Computed values

Task: estimate the DFT-r2SCAN result for Ag1 Na2 Pd2 in Immm, #71.
Answer: mass density 5.84 g/cm3, cohesive energy of the solid 2.68 eV per atom and total density of states (TDOS) at EF 0.28 per eV per atom

Q: What does DFT-r2SCAN give for the Nd1 Ni2 Sb2(112) surface in P4/nmm, #129?
A: The molecular CH₄ adsorption energy (DFT, r2SCAN) is -0.29 eV.

Task: estimate the GW (G₀W₀@r²SCAN) result for Mg2RuH6 in Fm-3m (start: r²SCAN).
Answer: calculated electronic band gap 4.74 eV

Q: What does DFT-r2SCAN give for As4 Na1 Th3 in R3̄m, #166?
A: The cell volume per atom is 27.9 Å³/atom.

Q: What does our DFT code (LDA, rigid bands) give for CH3|Si6|CN at −1% strain with 20×10¹² electrons per cm²?
A: The Stark contribution to the band-gap shift is -84 meV, the gate voltage is 2.98 V and the capacitive equivalent thickness is 1.79 nm.

Q: What does r²SCAN+rVV10 give for the C1 Ti1 V2(110) surface in P4/nmm, #129?
A: The work function is 4.50 eV.

Q: What does r²SCAN+rVV10 give for the Cs3 Ir4 Sn4(110) surface in I4̄3m, #217?
A: The work function is 1.88 eV.

Task: estimate the DFT-r2SCAN result for Mg2 Nd1 in Fd3̄m, #227.
Answer: cell volume per atom 27.2 Å³/atom
Measurements on Mg2 Nd1 (Fd-3m) find a volume of 27.16 Å³/atom (diffraction).

Q: What does VASP (PBEsol with hybrid band edges) give for GaSe, doped with 10^17.5 cm⁻³ Zn, grown at 700 °C with anion share 1?
A: The log10 of the hole concentration in cm⁻³ is 15.73, the log₁₀ of the solute saturation concentration in cm⁻³ is 17.24 and the thermodynamic supersaturation is 0.0948 eV.

Q: What does HSE06+D3 give for norsethite BaMg(CO₃)₂ in R3̄c, #167?
A: The net magnetic moment μ is 0.00 μB/atom.

Task: estimate the r²SCAN+rVV10 result for H2 N2 Th1 in Pnma, #62.
Answer: calculated electronic band gap 2.94 eV

Task: estimate the DFT-r2SCAN result for Pd1 Rh1 Te2 in Pmma, #51.
Answer: cell volume per atom 21.0 Å³/atom